Computed values

r2SCAN gives Cd₂Mg₃Se₂Te₃ (space group Cm, monoclinic) a density of 4.436 g/cm³, a mean distance to the nearest neighbour of 2.664 Å, a lattice constant a of 14.82 Å, a lattice constant b of 4.472 Å, a lattice constant c of 10.92 Å and a β of the conventional cell of 119.8 °.

HSE06 predicts that cubic perovskite lanthanum aluminium oxide has a calculated smallest direct gap of 5.051 eV. Measurements on LaAlO3 (R-3c) find a band gap of 5.6 eV (single crystal, optical measurement).

PET-OMat-S (machine-learned potential) gives the lanthanum hafnium zirconium oxide La₄HfZr₂O₁₂ (space group R3̄, rhombohedral) (+2% strain applied along the [112̄0] axis) an energy relative to the unstrained cell of 3.597 meV/atom and a uniaxial stress, positive in tension of 4.128 GPa.

vdW-DF-C09 predicts that the platinum nickel silicide PtNiSi (space group P3m1, trigonal) has a formation energy of -0.5 eV/atom.